Simulation summary

Within DFT-PBE, a neutral vacancy on the Sb sublattice (site 2 of 4) in monoclinic Al3In2AsSb4 [Cm] (30-site supercell, all Δμ = 0 relative to the elemental phases) is found to have a formation energy E_f of 2.9 eV.

Within CHGNet 0.3.0 (machine-learned potential), the (100) surface of marcasite-type RuP2 [Pnnm] (10.2 Å film) is found to have a γ_surf of 1.1 J/m².

A (010)-oriented surface of monoclinic gallium aluminum oxide GaAlO3 [Cc] (film thickness 8.4 Å) was studied in DFT-PBEsol, where its ionization energy equals 7.2 eV.

S incorporated on the N sublattice in tetragonal Hf4CN2 [I4/mmm] (sublattice concentration 1/10) was studied in DFT-r2SCAN (remark: doubtful), where its energy of substitution equals 1.8 eV.

Within DFT (LDA), rhombohedral platinum cobalt oxide PtCoO2 [R-3m] (remark: doubtful: it includes the strain energy of another functional's geometry) is found to have a ΔE_f of -1.2 eV per atom.

Within DFT (LDA), a (001)-oriented surface of rock-salt zirconium mononitride [Fm-3m] (film thickness 13.8 Å) is found to have a N(E) within ~0.2 eV of E_F of 0.294 states/eV per atom.

A (10-10)-oriented surface of rhombohedral hafnium tantalum carbide HfTaC2 [R-3m] (film thickness 4.6 Å) was studied in DFT-PBE, where its mean nearest-neighbour distance equals 2.094 Å, its extent of the slab's atomic coordinates along the surface normal equals 3.538 Å and its shortest interatomic distance equals 1.998 Å.

Within DFT-PBEsol, the (001) surface of Ta2VSi6 [C222] (13.0 Å film) is found to have a N(E) within ~0.2 eV of E_F of 0.686 states/eV per atom.

Within HSE06@PBE, a (110)-oriented surface of low-cristobalite gallium orthophosphate (film thickness 9.9 Å) is found to have a calculated E_g of 5.8 eV. In experiments on bulk GaPO4 (P3121), the band gap is 7.1 eV.

A neutral vacancy on the As sublattice (site 1 of 4) in monoclinic gallium aluminum arsenide GaAlAs2 [Cm] (biaxial ε_∥ = -0.8% in (100) ({0001} in hexagonal indices), 32 atoms/cell, μ_i from the pure elements) was studied in PET-OMat-S+D3(BJ) (machine-learned potential), where its formation energy E_f equals 3.2 eV.

Within DFT-PBEsol, a neutral vacancy on the Al sublattice in trigonal AlGaNP [P3m1] (36-atom supercell) is found to have an average outward movement of the atoms coordinating the defect site of 0.445 Å and a greatest distance moved by any host atom of 0.448 Å.

Within DFT-PBE, ZrTiGe2Si2 [F222] is found to have a volume per atom of 16 Å3/atom.

Mn substituting for Sb (next to 6 Se) in GeSb2Se2Te2 [R3m] (1 in 8) was studied in rev-vdW-DF2 (remark: doubtful: the moment doesn't fit the electron count, so bands are partly filled on this k-mesh), where its net magnetic moment of the simulation cell (spin only) equals 4.588 μ_B and its largest local magnetic moment (spin contribution) equals 4.082 μ_B.

The neutral Cd self-interstitial in trigonal cadmium zinc telluride CdZn3Te4 [P3m1] (32-site supercell, all Δμ = 0 relative to the elemental phases) was studied in PBEsol+D3(BJ), where its formation energy E_f equals 1.8 eV.

A (10-10)-oriented surface of 2H-aluminium phosphide (film thickness 16.7 Å) was studied in PET-OMAD-S (machine-learned potential), where its γ_surf equals 0.9 J/m².

Mo incorporated on the W sublattice in cubic W-Al compound WAl12 [Im-3] (sublattice concentration 1/4) was studied in DFT-PBE, where its lattice constant a equals 7.591 Å, its average distance from the impurity site to the 12 nearest atoms equals 2.734 Å and its volume change per atom equals -0.055 %.